NbBiO4 (P2/c); HSE06 hybrid DFT; calculated smallest direct gap: 3.34 eV; theoretical density: 7.70 g/cm3 [experiment: NbBiO4 (phase not stated): density = 7.297 g/cm³ (from XRD lattice parameters); NbBiO4 (P-1): optical gap = 3.36 eV (at an unstated temperature, by diffuse reflectance, on a polycrystal)]
PtY6Br10 (P-1); r²SCAN+rVV10; theoretical density: 4.82 g/cm3; energy above the lowest-energy combination of other phases: -22 meV/atom; cohesive energy E_c: 4.66 eV per atom
PbTl4O3 (R-3m); optB86b-vdW; V/N: 22 A^3/atom
AlNaSe2 (Pna21); r2SCAN meta-GGA; V/N: 27 A^3/atom [experiment: AlNaSe2 (C2/c): volume = 24.88 Å³/atom (diffraction)]